Computed values

Hg3O2Cl2 [P21/c], (001) surface, 9.6 Å film
functional: DFT (PBE)
remark: doubtful: the cells may differ in a second way, such as a distortion that only some of them made, so their differences needn't come from the stated change
valence band maximum below the vacuum level: 6.96 eV

Cd2P3I [C2/c], (001) surface, 11.1 Å film
functional: DFT (PBE)
valence band maximum below the vacuum level: 4.94 eV

tetragonal HgK$_2$O$_2$ [No. 139], (110) face, 8.3 Å film
functional: TPSS
valence band maximum below the vacuum level: 4.11 eV

SnO, 2D form
functional: DFT (PBEsol)
remark: doubtful: the cells may differ in a second way, such as a distortion that only some of them made, so their differences needn't come from the stated change
valence band maximum below the vacuum level: 5.41 eV

monoclinic Li$_4$GeSiS$_6$ [No. 8], (010) face, 11.8 Å film
functional: DFT (PBEsol)
valence band maximum below the vacuum level: 5.96 eV

trigonal AlInN$_2$ [No. 156], (11$\bar{2}$0) face, 8.3 Å film
functional: DFT (PBEsol)
valence band maximum below the vacuum level: 5.33 eV

trigonal AlBN$_2$ [No. 156], (11$\bar{2}$0) face, 4.3 Å film
functional: PBE0@PBE
valence band maximum below the vacuum level: 6.15 eV

monoclinic MoWSe$_4$ [No. 6], 2D form, 1 layer
functional: HSE06@PBE
valence band maximum below the vacuum level: 5.34 eV

Al4As3Sb [Cm], (010) surface, 10.4 Å film
functional: DFT (PBE)
valence band maximum below the vacuum level: 5.15 eV

lonsdaleite (C) [No. 194], (0001) face, 18.7 Å film, hydrogen-capped
functional: DFT (PBE)
valence band maximum below the vacuum level: 3.09 eV

SnSi2Ge3 [Pmn21], (100) surface, 8.1 Å film, hydrogen-capped
functional: LAK
valence band maximum below the vacuum level: 4.76 eV

wurtzite CdTe [P63mc], (10-10) surface, 4.0 Å film
functional: DFT (PBE)
valence band maximum below the vacuum level: 5.38 eV
measured: CdTe (phase not stated): ionisation energy 5.78 eV (p-type, quoted as hole affinity)

monoclinic WSSe [No. 8], 2D form, 2 layers
functional: DFT (LDA)
remark: doubtful
valence band maximum below the vacuum level: 5.29 eV

rhombohedral Zn$_4$MgS$_5$ [No. 160], (11$\bar{2}$0) face, 3.9 Å film
functional: DFT (PBEsol)
valence band maximum below the vacuum level: 6.33 eV

hexagonal TiS$_2$ [No. 194], 2D form, 1 layer
functional: hybrid DFT (HSE06)
valence band maximum below the vacuum level: 7.41 eV

tetragonal SiGeC$_2$ [No. 115], (100) face, 7.9 Å film, hydrogen-capped
functional: DFT (LDA)
valence band maximum below the vacuum level: 4.87 eV

trigonal AlLiS$_2$ [No. 156], (11$\bar{2}$0) face, 7.5 Å film
functional: HSE03
valence band maximum below the vacuum level: 6.73 eV

rutile (TiO$_2$), (100) face, 9.3 Å film
functional: DFT (LDA)
valence band maximum below the vacuum level: 8.00 eV
measured: TiO2 (P42/mnm): ionisation energy 7.67 eV (single crystal, (110) face, UPS work function plus XPS valence-band edge)

trigonal AlGaPAs [No. 156], (11$\bar{2}$0) face, 3.9 Å film
functional: DFT (LDA)
valence band maximum below the vacuum level: 5.79 eV

rhombohedral Al$_5$PAs$_3$Sb [No. 160], (11$\bar{2}$0) face, 6.1 Å film
functional: DFT (LDA)
valence band maximum below the vacuum level: 5.23 eV

wurtzite GaP [P63mc], (10-10) surface, 6.7 Å film
functional: revPBE
valence band maximum below the vacuum level: 5.33 eV
measured: GaP (F-43m): ionisation energy 6.01 eV

trigonal SiSSe [No. 156], 2D form, 1 layer
functional: PBEsol+D3(BJ)
remark: doubtful
valence band maximum below the vacuum level: 6.01 eV

rhombohedral Bi$_2$Te$_2$Se [No. 166], 2D form, 1 layer
functional: PBE0@PBE
valence band maximum below the vacuum level: 6.00 eV

trigonal Sn$_3$HfS$_8$ [No. 164], 2D form, 1 layer
functional: DFT (LDA)
valence band maximum below the vacuum level: 6.96 eV